DFT results

Calculations on Hf4Mn4P7 [I4/mmm] with DFT (PBE) yield a lattice constant a of 12.68 Å and a lattice constant c of 5.085 Å. With DFT (PBE), we obtain for wurtzite GaAs [P63mc] a lattice constant a of 4.052 Å, a lattice constant c of 6.675 Å, a density of 5.062 g/cm³ and a mean distance to the nearest neighbour of 2.485 Å. Experimentally, it has a = 3.989, c = 6.564 Å (powder). Experimentally, GaAs (zincblende, F-43m) has a density of 5.316 g/cm³ (300 K). Calculations on Ti2PdZn [P4/mmm] (biaxially strained by -1% in the (001) plane) with DFT (PBEsol) yield a lattice constant a of 3.167 Å, a lattice constant c of 6.003 Å, a density of 7.378 g/cm³, a mean distance to the nearest neighbour of 2.692 Å, a shortest distance from Zn to its first shell of neighbours of 2.689 Å and a longest distance from Zn to its first shell of neighbours of 3.167 Å. Calculations on Sr2HfTiO6 [P4/mmm] (at 6 gigapascals) with r2SCAN meta-GGA yield a lattice constant a of 3.986 Å, a lattice constant c of 7.910 Å, a density of 6.575 g/cm³, a mean distance to the nearest neighbour of 2.117 Å, a shortest distance from Hf to its first shell of neighbours of 1.993 Å and a longest distance from Hf to its first shell of neighbours of 2.051 Å. Calculations on wurtzite AlAs [P63mc] (-1.5% biaxial strain in the (0001) plane) with DFT-LDA yield a lattice constant a of 3.922 Å, a lattice constant c of 6.598 Å, a density of 3.850 g/cm³, a mean distance to the nearest neighbour of 2.420 Å, a shortest distance from As to its first shell of neighbours of 2.420 Å and a longest distance from As to its first shell of neighbours of 2.446 Å. When unstrained AlAs (zincblende, F-43m) is measured, the density is 3.7 g/cm³ (298 K). With DFT (PBE), we obtain for Nb8AsP7 [C2] (+1.5% uniaxial strain along [100]) a lattice constant a of 4.829 Å, a lattice constant b of 11.38 Å, a lattice constant c of 9.507 Å, a density of 6.576 g/cm³, a mean distance to the nearest neighbour of 2.539 Å and a shortest distance from As to its first shell of neighbours of 2.600 Å. Calculations on CrCo3Ge2O8 [Imma] with PBE+U yield a lattice constant a of 5.896 Å, a lattice constant b of 11.97 Å and a lattice constant c of 8.637 Å. Calculations on GeSb2Se4 [I-4m2] (at 3 gigapascals) with DFT (PBEsol) yield a lattice constant a of 5.570 Å, a lattice constant c of 10.94 Å, a density of 6.185 g/cm³, a mean distance to the nearest neighbour of 2.742 Å, a shortest distance from Ge to its first shell of neighbours of 2.684 Å and a longest distance from Ge to its first shell of neighbours of 2.786 Å. With PBE+D3(BJ), we obtain for Se [P3121] a lattice constant a of 4.059 Å, a lattice constant c of 5.130 Å, a density of 5.375 g/cm³, a mean distance to the nearest neighbour of 2.442 Å and a shortest distance from Se to another atom of 2.442 Å. In experiments on it, a = 4.36, c = 4.95 Å (298 K, crystalline) and the density is 4.809 g/cm³ (299 K). With PBE+D3(BJ), we obtain for Ti2VS4Se2 [P3m1] a lattice constant a of 3.347 Å, a lattice constant c of 16.95 Å, a density of 4.371 g/cm³, a mean distance to the nearest neighbour of 2.416 Å, a shortest distance from V to its first shell of neighbours of 2.375 Å and a longest distance from V to its first shell of neighbours of 2.377 Å. Calculations on NiAl2 [Immm] (-0.8% biaxial strain in the (001) plane) with DFT (PBE) yield a lattice constant a of 3.134 Å, a lattice constant b of 3.185 Å, a lattice constant c of 8.066 Å, a density of 4.648 g/cm³, a mean distance to the nearest neighbour of 2.551 Å and a shortest distance from Ni to its first shell of neighbours of 2.570 Å. Calculations on Ti4O5 [I4/m] with DFT (PBE) yield a lattice constant a of 6.641 Å, a lattice constant c of 4.177 Å, a density of 4.895 g/cm³ and a mean distance to the nearest neighbour of 2.048 Å. In experiments on it, a = 6.594 Å (ordered tetragonal superstructure, long annealed at 700 and 400 C). Calculations on Al8AsP3Sb4 [R3m] with DFT (PBEsol) yield a lattice constant a of 8.252 Å, a lattice constant c of 20.32 Å, a density of 3.619 g/cm³, a mean distance to the nearest neighbour of 2.461 Å, a shortest distance from P to its first shell of neighbours of 2.380 Å and a longest distance from P to its first shell of neighbours of 2.479 Å. With r2SCAN meta-GGA, we obtain for TaNb2N3 [C2/m] (at 5 gigapascals) a lattice constant a of 13.64 Å, a lattice constant b of 3.079 Å, a lattice constant c of 6.194 Å, a density of 10.64 g/cm³, a mean distance to the nearest neighbour of 2.147 Å and a shortest distance from Ta to its first shell of neighbours of 2.080 Å. With DFT (PBEsol), we obtain for BaCuSnO4 [I4mm] (at 5 gigapascals) a lattice constant a of 3.783 Å, a lattice constant c of 12.80 Å, a density of 6.954 g/cm³, a mean distance to the nearest neighbour of 2.086 Å, a shortest distance from O to its first shell of neighbours of 1.892 Å and a longest distance from O to its first shell of neighbours of 2.120 Å. With r2SCAN meta-GGA, we obtain for W2MoGe3Si3 [I4mm] (+1% biaxial strain in the (001) plane) a lattice constant a of 3.299 Å, a lattice constant c of 23.92 Å, a density of 9.767 g/cm³, a mean distance to the nearest neighbour of 2.605 Å, a shortest distance from W to its first shell of neighbours of 2.587 Å and a longest distance from W to its first shell of neighbours of 2.800 Å. With DFT (PBEsol), we obtain for ScPb2PS6 [Fm-3m] (at 4 gigapascals) a lattice constant a of 9.207 Å, a density of 5.809 g/cm³, a mean distance to the nearest neighbour of 2.423 Å, a shortest distance from Sc to its first shell of neighbours of 2.418 Å, a longest distance from Sc to its first shell of neighbours of 2.418 Å and a change in volume of -4.718 %. With r2SCAN meta-GGA, we obtain for TiNbGe2 [Cmmm] (at 7.5 gigapascals) a lattice constant a of 3.601 Å, a lattice constant b of 4.621 Å, a lattice constant c of 7.506 Å, a density of 7.607 g/cm³, a mean distance to the nearest neighbour of 2.580 Å and a shortest distance from Ti to its first shell of neighbours of 2.560 Å. Calculations on Ge7Si [C2/m] (biaxially strained by +1% in the (001) plane) with DFT (PBEsol) yield a lattice constant a of 11.39 Å, a lattice constant b of 8.075 Å, a lattice constant c of 7.967 Å, a density of 4.861 g/cm³, a mean distance to the nearest neighbour of 2.438 Å and a shortest distance from Ge to its first shell of neighbours of 2.418 Å. With DFT (PBEsol), we obtain for T′-La2CuO4 [I4/mmm] a lattice constant a of 3.961 Å, a lattice constant c of 12.49 Å, a density of 6.866 g/cm³ and a mean distance to the nearest neighbour of 2.194 Å. When it is measured, a = 3.79, c = 13.19 Å (K2NiF4 type, oxygen excess delta, non-superconducting). When La2CuO4 (Cmce) is measured, the density is 7.03 g/cm³ (single crystal, annealed in N2). Calculations on PbPdS2 [Imma] (at 2 gigapascals) with r2SCAN meta-GGA yield a lattice constant a of 6.485 Å, a lattice constant b of 11.66 Å, a lattice constant c of 4.531 Å, a density of 7.323 g/cm³, a mean distance to the nearest neighbour of 2.453 Å and a shortest distance from Pd to its first shell of neighbours of 2.330 Å. With r2SCAN meta-GGA, we obtain for Ge2PbC3 [P3m1] (-1.5% uniaxial strain along [0001]) a lattice constant a of 3.403 Å, a lattice constant c of 8.538 Å, a density of 7.534 g/cm³, a mean distance to the nearest neighbour of 1.906 Å, a shortest distance from Ge to its first shell of neighbours of 2.056 Å and a longest distance from Ge to its first shell of neighbours of 2.082 Å. Calculations on PbHf3Se8 [Cmmm] (+1.5% uniaxial deformation along [010]) with DFT (PBEsol) yield a lattice constant a of 9.008 Å, a lattice constant b of 9.225 Å, a lattice constant c of 7.799 Å, a density of 7.043 g/cm³, a mean distance to the nearest neighbour of 2.619 Å and a shortest distance from Hf to its first shell of neighbours of 2.564 Å. Calculations on W2MoO9 [P-3m1] (biaxially strained by +1.2% in the (11-20) plane) with DFT (PBEsol) yield a lattice constant a of 5.413 Å, a lattice constant c of 6.663 Å, a density of 6.032 g/cm³, a mean distance to the nearest neighbour of 1.888 Å, a shortest distance from O to its first shell of neighbours of 1.879 Å and a longest distance from O to its first shell of neighbours of 1.962 Å.